A15 SnZr3, (210) surface plane; r2SCAN; E_surf: 1.58 J/m²
skutterudite Ru4SrSb12; r2SCAN; V/N: 24.1 Å^3/atom
NaSc3H14P8O24 (P-1, triclinic); HSE06; theoretical bandgap energy: 7.28 eV
Hf4In5Al (P4/m), (100) surface; r2SCAN; E_surf: 1.45 J/m²
Heusler AlHfCu2 (Fm-3m, cubic); r²SCAN, for the best-conducting or the mean polarisation (remark: above a zero of ε1 at 1.14 eV that is too damped to count); first plasmon energy E_p (best-conducting or mean polarisation): 16.36 eV
Th3P4-type Nd3S4; r²SCAN, harmonic; frequency of the lowest-lying optic mode at the Brillouin-zone centre (r²SCAN, imaginary taken as negative): 32 cm⁻¹; highest Γ-point phonon frequency without LO-TO splitting (r2SCAN): 286 cm⁻¹; lowest r2SCAN vibrational frequency among modes that double the unit cell (negative for an imaginary mode): 31 cm⁻¹; maximum phonon wavenumber at the r2SCAN level: 287 cm⁻¹
NiSi (Pmmn); r2SCAN; ρ(300 K) for 8 nm × 8 nm wire (r2SCAN, SOC-corrected where applicable): 15.6 micro-ohm cm; Drude relaxation time at 300 K (r2SCAN, with any spin-orbit correction): 19.6 fs; phonon contribution to the resistivity at 77 K from Ziman's formula with the r2SCAN functional and any spin-orbit coupling (SOC) correction: 1.24 micro-ohm cm; unscreened free-carrier plasma energy (r2SCAN meta-GGA, any SOC correction included): 5.10 eV; temperature coefficient of the phonon-limited resistivity at 300 K (r2SCAN, with any spin-orbit correction): 0.385 % per K; resistivity anisotropy ρ_max/ρ_min: 1.65
Dy5P4S (I4/m, tetragonal); r²SCAN, with independent particles; film k at 365 nm: 1.47; n (film, λ = 365 nm): 2.86
ZnCdSeS (R3m, rhombohedral); r2SCAN; K_0: 60 GPa
Ca2CoS3O9 (P-1, triclinic); Boltzmann equation in r²SCAN+U; relative contribution of phonon coherences to the lattice thermal conductivity at 300 K (BTE, r2SCAN+U): 23.40 %; r2SCAN+U average phonon linewidth-to-frequency ratio at 300 K: 3.0 %
In3AgP2Te2 (P-4m2, tetragonal); r²SCAN+rVV10; lattice thermal conductivity along the most conductive direction at 300 K (BTE, r2SCAN): 2.53 W m⁻¹ K⁻¹
GaS (R-3m, rhombohedral); r²SCAN+rVV10; V/N: 21.6 Å^3/atom [observed: GaS (P63/mmc): volume = 21.57 Å³/atom (diffraction)]